Simulation summary

InAu2Sc3 (space group P4/mmm) / PBEsol / unit cell dimension a: 3.377 angstrom / cell length c: 10.44 angstrom / ρ: 8.974 g/cm^3 / mean nearest-neighbor separation: 2.914 angstrom
ScMn6Sn4Ge2 (space group P6/mmm) / PBE / unit cell dimension a: 5.313 angstrom / cell length c: 8.638 angstrom
Rh8V (space group I4/mmm), pressure: 9 GPa / r²SCAN / unit cell dimension a: 7.968 angstrom / cell length c: 3.742 angstrom / ρ: 12.22 g/cm^3 / mean nearest-neighbor separation: 2.609 angstrom / minimum first-shell coordination distance d_min of V: 2.615 angstrom / distance from vanadium to the furthest atom in its first coordination sphere: 2.632 angstrom
Ge3Si4C3 (space group Cm), pressure: 4 GPa / r²SCAN (remark: doubtful: the k-mesh, or the interpolation on it, may be too coarse) / unit cell dimension a: 18.25 angstrom / b-axis lattice constant: 3.313 angstrom / cell length c: 4.757 angstrom / minimum first-shell coordination distance d_min of Ge: 1.982 angstrom / distance from germanium to the furthest atom in its first coordination sphere: 2.353 angstrom
CuPtBa2Sb2 (space group P-6m2), -3% equibiaxial strain in (0001) / r²SCAN / unit cell dimension a: 4.433 angstrom / cell length c: 10.03 angstrom / ρ: 7.556 g/cm^3 / mean nearest-neighbor separation: 2.895 angstrom / minimum first-shell coordination distance d_min of Cu: 2.559 angstrom / distance from copper to the furthest atom in its first coordination sphere: 2.559 angstrom
cubic double perovskite NbCrSr2O6, ferromagnetic configuration / r²SCAN / unit cell dimension a: 7.895 angstrom / ρ: 5.616 g/cm^3 / mean nearest-neighbor separation: 2.136 angstrom [measured: NbCrSr2O6 (Fm-3m): a = 7.873 Å (powder, Rietveld refinement)]
Mn2Ag2MgO6 (space group R-3) / HSE06 / unit cell dimension a: 5.012 angstrom / cell length c: 17.53 angstrom / ρ: 5.825 g/cm^3 / mean nearest-neighbor separation: 2.025 angstrom
Sn3Ge3Se5Te (space group P4mm), -1.6% biaxial strain in the (001) plane / HSE06 / unit cell dimension a: 4.103 angstrom / cell length c: 18.00 angstrom / ρ: 6.008 g/cm^3 / mean nearest-neighbor separation: 2.735 angstrom / minimum first-shell coordination distance d_min of Te: 2.832 angstrom / distance from tellurium to the furthest atom in its first coordination sphere: 3.286 angstrom
NiPtHf2Si4 (space group Pm), -1.5% equibiaxial strain in (001) / r²SCAN / unit cell dimension a: 5.128 angstrom / b-axis lattice constant: 3.864 angstrom / cell length c: 5.871 angstrom / ρ: 10.33 g/cm^3 / mean nearest-neighbor separation: 2.496 angstrom / minimum first-shell coordination distance d_min of Hf: 2.660 angstrom
Nb4Ta5 (space group I4/mmm), uniaxial [001] strain of -3% / r²SCAN / unit cell dimension a: 10.03 angstrom / cell length c: 3.206 angstrom / ρ: 13.15 g/cm^3 / mean nearest-neighbor separation: 2.844 angstrom / minimum first-shell coordination distance d_min of Nb: 2.829 angstrom / distance from niobium to the furthest atom in its first coordination sphere: 2.869 angstrom
PtCoRuTa (space group Pmmm) / r²SCAN / unit cell dimension a: 3.747 angstrom / b-axis lattice constant: 3.772 angstrom / cell length c: 3.953 angstrom / ρ: 15.93 g/cm^3 / mean nearest-neighbor separation: 2.659 angstrom
Zn4SSePo2 (space group I-42m), +2% uniaxial strain along [110] / HSE06 / unit cell dimension a: 6.015 angstrom / cell length c: 11.77 angstrom / ρ: 6.165 g/cm^3 / mean nearest-neighbor separation: 2.501 angstrom / minimum first-shell coordination distance d_min of Se: 2.535 angstrom / distance from selenium to the furthest atom in its first coordination sphere: 2.557 angstrom
C22H12S2 (space group P2_1), pressure: 2 GPa / r²SCAN+D3(BJ) / unit cell dimension a: 5.968 angstrom / b-axis lattice constant: 6.990 angstrom / cell length c: 15.83 angstrom / ρ: 1.714 g/cm^3 / mean nearest-neighbor separation: 1.203 angstrom / minimum first-shell coordination distance d_min of C: 1.080 angstrom [measured: C22H12S2 (P21): a = 6.187, b = 7.662, c = 16.21 Å (single crystal, 293 K, single-crystal X-ray diffraction, on the paper's own axes)]
C18Br6 (space group Fdd2), pressure: 4.5 GPa / r²SCAN+D3(BJ) / unit cell dimension a: 12.07 angstrom / b-axis lattice constant: 20.76 angstrom / cell length c: 12.12 angstrom / ρ: 3.042 g/cm^3 / mean nearest-neighbor separation: 1.422 angstrom / minimum first-shell coordination distance d_min of C: 1.226 angstrom [measured: C18Br6 (Fdd2): a = 13.647, b = 21.689, c = 12.508 Å (150 K, diffraction, on the paper's own axes)]
Y6As2SbBi3 (space group C2/m) / r²SCAN / unit cell dimension a: 18.93 angstrom / b-axis lattice constant: 4.326 angstrom / cell length c: 8.707 angstrom / ρ: 6.863 g/cm^3 / mean nearest-neighbor separation: 2.998 angstrom / β (conventional cell): 103.6 °
In2Sc2P3F3 (space group C2) / r²SCAN / unit cell dimension a: 11.66 angstrom / b-axis lattice constant: 5.936 angstrom / cell length c: 6.816 angstrom / ρ: 3.830 g/cm^3 / mean nearest-neighbor separation: 2.265 angstrom / β (conventional cell): 120.4 °